DFT results

When InBP<sub>2</sub> [P-4m2] is calculated with PET-OMat-S (machine-learned potential), the volume per atom is 18.0 Å³/atom.
When ordered Ge<sub>0.5</sub>Si<sub>0.5</sub>O<sub>2</sub> [Cmmm] (+2% biaxial strain in the (001) plane, other dimensions held) is calculated with DFT-LDA, the hole eff. mass (directional harmonic avg.) is 1.293 m0, the energy difference ΔE with respect to the unstrained lattice is 11.39 meV atom⁻¹ and the mean biaxial stress (tension positive) is 10.08 GPa.
When InGa<sub>3</sub>Al<sub>2</sub>P<sub>6</sub> [Cm] (+0.8% biaxial strain in the (100) plane) is calculated with GFN1-xTB (tight binding), the volume per atom is 22.8 Å³/atom.
We ran r2SCAN meta-GGA on La<sub>2</sub>ScGaO<sub>6</sub> [Fm-3m] and found that its volume per atom is 12.5 Å³/atom.
We ran EAM (force field) on Ni (nickel) [I4/mmm] and found that its ΔE vs. FCC is 107.8 meV atom⁻¹.
When ZrSiTe (zirconium silicon telluride) [P4/nmm] (+1% biaxial strain in the (100) plane, other dimensions held) is calculated with PBE+D3(BJ), the lowest zone-centre optic mode frequency (negative when imaginary) is 87.23 cm^-1.
We ran DFT-LDA on a sheet of PbBr<sub>2</sub> (lead bromide) and found that its lowest zone-centre optic mode frequency (negative when imaginary) is 75.70 cm^-1.
We ran PW91 on hcp Fe [P63/mmc] (+1.5% uniaxial strain along [11-20]) (remark: doubtful) and found that its density of electronic states g(E) within roughly 0.2 eV on either side of the Fermi level is 1.295 states/eV per atom, its average Fermi velocity is 3.520 10⁵ m/s, its energy difference ΔE with respect to the unstrained lattice is 3.231 meV atom⁻¹ and its uniaxial stress (tension positive) is 6.363 GPa.
When ordered InP<sub>0.5</sub>Sb<sub>0.5</sub> [P3m1] is calculated with GGA-PBE, the elastic stiffness coefficient c<sub>44</sub> is 18.79 GPa.
When ZrNbSi<sub>2</sub> [Pmc2<sub>1</sub>] is calculated with GGA-PBE, the volume per atom is 16.6 Å³/atom.
We ran GGA-PBEsol on Nb<sub>2</sub>Ru<sub>4</sub>CuAl<sub>3</sub> [Amm2] (+1.6% biaxial strain in the (010) plane, other dimensions held) and found that its density of electronic states g(E) within roughly 0.2 eV on either side of the Fermi level is 0.533 states/eV per atom, its energy difference ΔE with respect to the unstrained lattice is 9.968 meV atom⁻¹ and its mean biaxial stress (tension positive) is 6.938 GPa.
When NbMo<sub>2</sub>Se<sub>4</sub> [C2/m] (+1% uniaxial strain along [001]) is calculated with GGA-PBEsol, the density of electronic states g(E) within roughly 0.2 eV on either side of the Fermi level is 0.554 states/eV per atom, the energy difference ΔE with respect to the unstrained lattice is 0.642 meV atom⁻¹ and the uniaxial stress (tension positive) is 1.328 GPa.
We ran MACE-MPA-0 (machine-learned potential) on LiC [Immm] (+3% biaxial strain in the (001) plane) (remark: without LO-TO splitting) and found that its highest-frequency Γ mode without LO–TO splitting is 1764 cm^-1. When unstrained LiC (Immm) is measured, the highest zone-centre phonon is 1872 cm⁻¹ (powder, Raman at room temperature).
We ran GGA-PBEsol on CaPd5 [P6/mmm] and found that its calculated electronic band gap is 0.00 eV.
We ran GFN1-xTB (tight binding) on beta-silicon nitride (-1% uniaxial strain along [1-100]) and found that its calculated E<sub>g</sub> (direct) is 5.261 eV. In the lab, unstrained Si3N4 (c (cubic), Fd-3m) shows a band gap of 4.8 eV.
When TaSbSe5 [Pm] (at 12 GPa) is calculated with r2SCAN meta-GGA, the density of electronic states g(E) within roughly 0.2 eV on either side of the Fermi level is 0.370 states/eV per atom.
We ran revPBE+D3(BJ) on ordered AlP<sub>0.5</sub>As<sub>0.5</sub> [Pmn2<sub>1</sub>] (on the lattice of Ga2PAs) and found that its hole eff. mass (directional harmonic avg.) is 0.356 m0.
When In<sub>2</sub>AlSb<sub>3</sub> [P3m1] is calculated with GGA-PBEsol, the bulk modulus is 46 GPa.
When a sheet of Fe<sub>2</sub>PCl (+1% uniaxial strain along a shortest lattice vector, other dimensions held) is calculated with GGA-PBE, the density of electronic states g(E) within roughly 0.2 eV on either side of the Fermi level is 0.570 states/eV per atom, the spin polarization ratio near the Fermi energy is -6.92 %, the largest local magnetic moment (spin contribution) is 2.582 μB, the energy difference ΔE with respect to the unstrained lattice is 0.385 meV atom⁻¹ and the uniaxial membrane stress (negative in compression) is 0.396 N/m.
When ordered ZnS<sub>0.6</sub>Se<sub>0.4</sub> [R3m] (-2% uniaxial strain along [1-100]) is calculated with GGA-PBE, the cell parameter a is 3.880 Å, the c is 48.44 Å, the D<sub>calc</sub> is 4.520 g/cm3, the mean distance to the closest neighbouring atom is 2.382 Å, the shortest Zn nearest-neighbour distance is 2.351 Å and the largest Zn–ligand distance in the first coordination shell is 2.486 Å.
When 1T-hafnium diselenide (+3% biaxial strain in the (0001) plane) is calculated with HSEsol, the calculated E<sub>g</sub> (direct) is 1.870 eV. As measured, unstrained HfSe2 (1T, P-3m1) has a smallest direct gap of 2.02 eV (reflectivity).
When rock-salt hafnium nitride (-1.5% biaxial strain in the (001) plane) is calculated with DFT-LDA, the density of electronic states g(E) within roughly 0.2 eV on either side of the Fermi level is 0.284 states/eV per atom, the average Fermi velocity is 11.41 10⁵ m/s, the energy difference ΔE with respect to the unstrained lattice is 12.90 meV atom⁻¹ and the mean biaxial stress (tension positive) is -12.70 GPa.
When Pb<sub>2</sub>Sc<sub>2</sub>Te<sub>5</sub> [Cm] is calculated with GGA-PBEsol, the E<sub>form</sub> is -0.76 eV atom⁻¹.
We ran MACE-MPA-0 (machine-learned potential) on WMoRu6 [P-6m2] and found that its E<sub>form</sub> is -0.07 eV atom⁻¹.